First-principles data

hybrid DFT (HSE06) predicts that YbB6 [Pm-3m] (remark: 4f levels left out) has a calculated direct band gap of 0.186 eV. In experiments on YbB6 (Pm-3m), the band gap is 0.32 eV (cubic hexaboride (CsCl-type arrangement), single crystal, 30 K, ARPES with K-dosing and non-parabolic dispersion fits).

DFT (PBEsol) gives hexagonal BaCuBi [P-6m2, no. 187] a compression modulus of 44 GPa.